We ran DFT (PBEsol) on FePdMn2N [P4/mmm] and found that its unit cell dimension a is 3.859 angstrom, its lattice constant c is 3.755 angstrom, its theoretical density is 8.498 g/cm³ and its average distance from each atom to its closest neighbor is 2.061 angstrom.

When MgAl10O16 [R3m] (uniaxial [1-100] strain of -1.6%) is calculated with hybrid DFT (HSE06), the unit cell dimension a is 5.595 angstrom, the lattice constant c is 27.18 angstrom, the theoretical density is 3.679 g/cm³, the average distance from each atom to its closest neighbor is 1.809 angstrom, the shortest Al–X distance (X in the first shell) is 1.740 angstrom and the longest Al bond length in the first coordination shell is 2.018 angstrom.

When 6R-TaSe2 [R3m] (at 1.5 GPa) is calculated with r2SCAN+D3(BJ), the unit cell dimension a is 3.447 angstrom, the lattice constant c is 37.05 angstrom, the theoretical density is 8.857 g/cm³, the average distance from each atom to its closest neighbor is 2.582 angstrom, the shortest Se–X distance (X in the first shell) is 2.579 angstrom and the longest Se bond length in the first coordination shell is 2.587 angstrom. In the lab, TaSe2 (2H, P63/mmc) at ambient pressure shows a density of 8.669 g/cm³. In the lab, TaSe2 (6R, R3m) at ambient pressure shows a = 3.46, c = 37.9 Å (phase reported at Ta excess x 0.03-0.25).

We ran DFT (r2SCAN) on Ag7Cu [P4/mmm] and found that its unit cell dimension a is 2.913 angstrom, its lattice constant c is 15.62 angstrom, its theoretical density is 10.25 g/cm³, its average distance from each atom to its closest neighbor is 2.812 angstrom and its minimum nearest-neighbour distance for Ag is 2.675 angstrom.

We ran DFT (r2SCAN) on Ag2CuIn [P3m1] (under 16 GPa) and found that its unit cell dimension a is 2.852 angstrom, its lattice constant c is 8.749 angstrom, its theoretical density is 10.62 g/cm³, its average distance from each atom to its closest neighbor is 2.667 angstrom, its shortest In–X distance (X in the first shell) is 2.670 angstrom and its longest In bond length in the first coordination shell is 2.887 angstrom.

When Ca2FePtO6 [R-3] is calculated with DFT (r2SCAN), the unit cell dimension a is 5.510 angstrom, the lattice constant c is 12.90 angstrom, the theoretical density is 6.271 g/cm³ and the average distance from each atom to its closest neighbor is 2.019 angstrom.

We ran DFT (r2SCAN) on BeMnS2 [I-42d] (under 4.5 GPa) and found that its unit cell dimension a is 5.215 angstrom, its lattice constant c is 9.791 angstrom, its theoretical density is 3.195 g/cm³, its average distance from each atom to its closest neighbor is 2.154 angstrom, its shortest S–X distance (X in the first shell) is 2.086 angstrom and its longest S bond length in the first coordination shell is 2.355 angstrom.

We ran DFT (PBE) on KNiIn4 [Pmma] and found that its unit cell dimension a is 8.857 angstrom, its b is 4.107 angstrom and its lattice constant c is 8.458 angstrom.

When RbTe [Pbam] (+2.4% uniaxial strain along [100]) is calculated with DFT (PBEsol), the unit cell dimension a is 5.865 angstrom, the b is 10.87 angstrom, the lattice constant c is 4.833 angstrom, the theoretical density is 4.595 g/cm³, the average distance from each atom to its closest neighbor is 3.201 angstrom and the shortest Rb–X distance (X in the first shell) is 3.564 angstrom. Measurements on RbTe (Pbam) find a = 11.151, b = 5.854, c = 4.821 Å (Rietveld refinement of powder diffraction data, on the paper's own axes).

We ran DFT (r2SCAN) on Cu12Ga3Ge [Fmm2] and found that its unit cell dimension a is 8.369 angstrom, its b is 10.36 angstrom, its lattice constant c is 9.013 angstrom, its theoretical density is 8.877 g/cm³, its average distance from each atom to its closest neighbor is 2.564 angstrom and its shortest Ga–X distance (X in the first shell) is 2.562 angstrom.

We ran DFT (r2SCAN) on Mg2In3MnS8 [R-3m] and found that its unit cell dimension a is 7.582 angstrom, its lattice constant c is 18.33 angstrom, its theoretical density is 3.846 g/cm³ and its average distance from each atom to its closest neighbor is 2.489 angstrom.

We ran HSE06+D3 on C14H18Ag2Cl4N2 [C2/m] (+1.5% (001) biaxial strain) and found that its unit cell dimension a is 18.02 angstrom, its b is 6.904 angstrom, its lattice constant c is 8.086 angstrom, its theoretical density is 2.010 g/cm³, its average distance from each atom to its closest neighbor is 1.303 angstrom and its shortest N–X distance (X in the first shell) is 1.345 angstrom.

When UCo2Si2 [Fmmm] (+1% (001) biaxial strain) is calculated with DFT (PBEsol), the unit cell dimension a is 5.473 angstrom, the b is 5.477 angstrom, the lattice constant c is 9.358 angstrom, the theoretical density is 9.757 g/cm³, the average distance from each atom to its closest neighbor is 2.403 angstrom and the shortest Si–X distance (X in the first shell) is 2.258 angstrom.

We ran hybrid DFT (HSE06) on HgZn6Te7 [R3m] and found that its unit cell dimension a is 4.383 angstrom, its lattice constant c is 75.30 angstrom, its theoretical density is 5.909 g/cm³ and its average distance from each atom to its closest neighbor is 2.670 angstrom.

When Nb15Co [Cmmm] (uniaxial [010] strain of +0.8%) is calculated with DFT (r2SCAN), the unit cell dimension a is 6.514 angstrom, the b is 9.442 angstrom, the lattice constant c is 9.101 angstrom, the theoretical density is 8.618 g/cm³, the average distance from each atom to its closest neighbor is 2.772 angstrom and the shortest Nb–X distance (X in the first shell) is 2.718 angstrom.

We ran DFT (r2SCAN) on Mg2Cd5Se2Te5 [R3m] and found that its unit cell dimension a is 4.527 angstrom, its lattice constant c is 77.47 angstrom, its theoretical density is 5.095 g/cm³ and its average distance from each atom to its closest neighbor is 2.743 angstrom.